r²SCAN run on ErFe6Ge6 in P6/mmm (remark: 4f moments left out) finished: net magnetic moment μ = 0.0 μ_B/atom
PBEsol run on NdIr₃B₂ in #191 (remark: 4f moments left out) finished: net magnetic moment μ = 0.0 μ_B/atom
HSE06 run on PdTeCl2 in P-1 finished: theoretical energy gap = 1.7 eV
ensemble Monte Carlo (on r²SCAN's valleys corrected by HSE06) run on BaYCuSe₃ in #63 finished: average electron velocity over the first 50 nm at 100 kV/cm = 0.78 10⁷ cm/s, electron drift velocity under an applied field of 100 kV/cm = 0.87 10⁷ cm/s
r²SCAN+rVV10 run on Tl2BaTe2 in R-3m finished: κ_lat along the a axis at 300 K from the phonon Boltzmann equation in r2SCAN = 1.21 W/(m K), r2SCAN lattice thermal conductivity κL in the b direction at 300 K from the phonon Boltzmann equation = 1.21 W/(m K), phonon thermal conductivity along the c axis at 300 K from r2SCAN Boltzmann transport calculations = 1.04 W/(m K), phonon mean-free-path at a normalised accumulated thermal conductivity of 0.5 at 300 K (Peierls–Boltzmann equation, r²SCAN) = 9.0 nm, r2SCAN-BTE orientationally averaged lattice thermal conductivity at 300 K in the isotopically pure limit = 1.16 W/(m K), Γ_4ph/Γ_total of heat-carrying phonons at 300 K (r2SCAN, BTE) = 13.0 %
r²SCAN run on TlGaSi₂O₆ in #88 finished: formation energy from the elements = -2.5 eV atom⁻¹
r²SCAN run on Mg₆Au in #63 finished: mean atomic volume = 21 Å³/atom
r²SCAN run on Mo5GaC2 in Immm finished: absorption length at 30.4 nm (TDDFT) = 8.4 nm, absorption length at 58.4 nm (TDDFT) = 6.6 nm, TDDFT reflectance at 30.4 nm = 2.02 %, TDDFT reflectance at 58.4 nm = 27.5 %
r²SCAN run on TiVGaN in #164 finished: mean atomic volume = 12 Å³/atom
PBEsol run on Mo₃Si₄ in #139 finished: phonon-limited electrical resistivity at 300 K in the lowest-resistivity direction = 36.93 micro-ohm cm, ratio of the largest to the smallest principal resistivity = 1.02, phonon-limited electrical resistivity at 77 K from the Ziman formula = 3.22 micro-ohm cm, temperature coefficient of resistivity (TCR) due to electron-phonon scattering at 300 K = 0.405 % per K, Drude scattering time τ at 300 K = 25.6 fs, plasma frequency (PBEsol) = 2.27 eV
an optimally tuned hybrid with spin-orbit coupling run on Bi₆TeO₁₂ in #148 finished: theoretical energy gap = 3.5 eV
r²SCAN+rVV10 run on zinc-blende GaSb, (110)-oriented surface finished: valence band maximum below the vacuum level = 4.7 eV; vs lab value: ionisation energy 4.76 eV (single crystal, (110) face, photoelectric threshold)
HSE06 run on Ca₅(PO₄)₃ in #176 finished: theoretical energy gap = 0.0 eV
r²SCAN+rVV10 run on YBi2O4Br in P4/mmm finished: mean atomic volume = 17 Å³/atom; vs lab value: volume 17.10 Å³/atom (diffraction)
r²SCANh run on CaHf(BO₃)₂ in #148 finished: ion-clamped dielectric constant = 3.10, lowest zone-center optical phonon frequency = 157 1/cm, frequency of the highest optical mode at the Γ point (LO–TO splitting included) = 1416 1/cm
Boltzmann equation in r²SCAN run on Ga2SbP in R3m finished: off-diagonal share of the lattice thermal conductivity at 300 K from r2SCAN Boltzmann transport = 0.22 %, mean relative phonon linewidth at 300 K (BTE, r2SCAN) = 0.74 %
r²SCAN run on La₂IrO₆ in #14, (101̄)-oriented surface finished: specific surface energy = 0.9 J/m^2
r²SCAN run on ordered Hg₀.₂Cd₀.₈ in #139 finished: density = 9.60 g/cm³, E_hull (compound itself excluded from the hull) = 5 meV atom⁻¹, cohesive energy = 0.95 eV atom⁻¹, DOS at the Fermi level = 0.29 per eV per atom
r²SCANh run on MnVO₄ in #15 finished: theoretical direct band gap = 2.24 eV, density = 3.91 g/cm³, E_hull (compound itself excluded from the hull) = -7 meV atom⁻¹
r²SCAN+rVV10 run on BeZnSn₂As₄ in #121, (102)-oriented surface finished: specific surface energy = 0.9 J/m^2
r²SCAN run on Y₁₁Ge₁₀ in #139 finished: shear modulus μ = 47 GPa, Young's modulus of elasticity = 118 GPa
r²SCAN run on Y₂Zr₃Si₄ in #92 finished: theoretical energy gap = 0.0 eV
r²SCAN run on wurtzite AlN in #186 finished: ion-clamped dielectric constant = 4.20, lowest zone-center optical phonon frequency = 250 1/cm, frequency of the highest optical mode at the Γ point (LO–TO splitting included) = 924 1/cm, average frequency of the IR-active modes = 653 1/cm; vs lab value: electronic permittivity 4.6
r²SCAN+rVV10 run on Ba4Ge2Te5Se3 in P1 finished: density = 5.32 g/cm³, E_hull (compound itself excluded from the hull) = 14 meV atom⁻¹, cohesive energy = 4.07 eV atom⁻¹
r²SCAN with the gap of HSE06, with independent particles run on Ti₄SnO₁₀ in #2 finished: highest principal refractive index n_max (λ → ∞) = 2.43, single-oscillator energy E0 = 7.0 eV
Meep, on r²SCAN with the gap of HSE06 run on Sr₅Bi₂O₂ in #123 finished: extinction ratio of the wire grid at 193 nm = 12.4 dB, WGP transmittance at 193 nm = 24 %
r²SCAN run on Fe₄Ni₃ in #139 finished: net magnetic moment μ = 1.9 μ_B/atom
HSE06 run on cubic CdTe, temperature: 300 finished: HSE06 BTE lattice thermal conductivity κL in the best-conducting direction at 300 K = 6.85 W/(m K), isotropic average of κl at 300 K in the absence of isotopic disorder (HSE06 Boltzmann transport calculation) = 6.98 W/(m K), four-phonon scattering rate normalized to the total rate for heat-carrying phonons at 300 K (BTE at the HSE06 level) = 23.4 %, phonon MFP at 50% of cumulative κL at 300 K from the HSE06 Boltzmann transport equation = 188.4 nm, a-axis lattice thermal conductivity at 300 K (BTE, HSE06) = 6.85 W/(m K), κph,b (300 K, HSE06 BTE) = 6.85 W/(m K); vs lab value: thermal conductivity 5.222 W/(m K) (295 K, photopyroelectric diffusivity and effusivity)
HSE06 run on La3Si6N11 in P4bm finished: theoretical energy gap = 4.3 eV
PBEsol run on La₄SbTe₇ in #115 finished: density = 7.13 g/cm³, E_hull (compound itself excluded from the hull) = -6 meV atom⁻¹, DOS at the Fermi level = 0.18 per eV per atom
G0W0@r²SCAN run on Sr₆Nb₂O₁₁ in #1 finished: G₀W₀ conduction-band complexity factor = 0.9, G₀W₀ conduction-band effective mass in the light-mass direction = 0.89 m₀, G0W0 electron effective mass along the heaviest direction = 1.33 m₀, assured G₀W₀ conduction-band complexity factor = 0.9, assured electron DOS mass mde from one-shot GW = 1.02 m₀
r²SCAN+rVV10 run on 3R-MoS2 in R3m finished: density = 4.92 g/cm³, E_hull (compound itself excluded from the hull) = -257 meV atom⁻¹, cohesive energy = 5.02 eV atom⁻¹; vs lab value: density 5.0098 g/cm³ (3R, single crystal); MoS2 (P63/mmc): cohesive energy 5.13 eV per atom (heats of formation)